Calculated properties

1. NiSiP2 (space group P-4m2), +1% biaxial strain in the (001) plane: r²SCAN calculated bandgap 0.00 eV
2. MgSn$_4$S$_5$ (space group I4/m): HSE calculated bandgap 1.17 eV
3. HfSnSe2Te2 (space group P3m1): rev-vdW-DF2 calculated bandgap 0.00 eV
4. TlGaSSe (space group P6$_3$mc), +2.4% uniaxial strain along [11-20]: SCAN0 calculated bandgap 1.56 eV
5. Al (space group Im-3m), at 10 GPa: DFT-LDA calculated bandgap 0.00 eV; vs experiment: Al (Fm-3m) at ambient pressure: band gap = 0 eV (a metal, no gap)
6. tetragonal SrHfO3 (space group I4/mcm), +1.5% uniaxial strain along [110], other dimensions held: HSE calculated bandgap 5.56 eV; vs experiment: unstrained SrHfO3 (cubic perovskite, Pm-3m): band gap = 6.1 eV
7. SrCa2Te3 (space group C2/c): B1WC calculated bandgap 2.43 eV
8. C$_{17}$H$_{15}$NS$_4$ (space group P1): HSE06+D3(BJ) calculated bandgap 1.67 eV
9. Zr$_2$Ti$_5$C$_3$N$_4$ (space group R3m), +1.2% biaxial strain in the (0001) plane: r²SCAN calculated bandgap 0.00 eV
10. C$_{16}$H$_8$F$_6$O$_6$S$_2$ (space group P$\bar{1}$), at 6 GPa: PBEsol+D3(BJ) calculated bandgap 1.62 eV
11. rock-salt RbF (space group Fm-3m), +2% uniaxial strain along [001]: HSE06@PBE calculated bandgap 7.72 eV; vs experiment: unstrained RbF (Fm-3m): band gap = 10.4 eV
12. Cu$_2$CrSnSe$_4$ (space group I$\bar{4}$2m): GGA-PBEsol calculated bandgap 0.00 eV
13. Be$_3$Hg$_3$SeTe$_5$ (space group P3m1): SCAN+rVV10 calculated bandgap 0.00 eV
14. NiAgCu5 (space group R3m), +2% biaxial strain in the (0001) plane, other dimensions held: r2SCAN+rVV10 calculated bandgap 0.00 eV
15. Cu$_3$Al$_3$SiSe$_8$ (space group P$\bar{4}$): LC-ωPBE calculated bandgap 7.68 eV
16. Pb4H8N2S2 (space group C2/c), on the lattice of Sn4H8N2S2: PBE0 calculated bandgap 2.97 eV
17. PtPdNi$_6$Si$_4$ (space group Pm): GGA-PBEsol calculated bandgap 0.00 eV
18. AlSiO$_3$ (space group P$\bar{3}$1m), +2% uniaxial strain along [1-100], other dimensions held: HSE calculated bandgap 6.72 eV
19. CrMoRu$_6$ (space group P$\bar{6}$m2), +3% uniaxial strain along [11-20]: WC calculated bandgap 0.00 eV
20. ilmenite-type ZnSnO3 (space group R-3), +1% uniaxial strain along [0001]: GGA-PBEsol calculated bandgap 1.38 eV; vs experiment: unstrained ZnSnO3 (R-3): optical gap = 3.7 eV (at an unstated temperature, by optical absorption)
21. C$_6$H$_2$B$_2$Cl$_2$O$_4$ (space group P$\bar{1}$): r2SCAN+D4 calculated bandgap 3.71 eV
22. ordered Ge$_{0.5}$Sn$_{0.5}$ZrC (space group I$\bar{4}$m2): HSE calculated bandgap 0.00 eV
23. Cd5S4Se (space group R3m), +1% biaxial strain in the (0001) plane: DFT-LDA calculated bandgap 0.45 eV
24. VAg$_8$ (space group I4/mmm), on the lattice of VPt8: DFT-LDA calculated bandgap 0.00 eV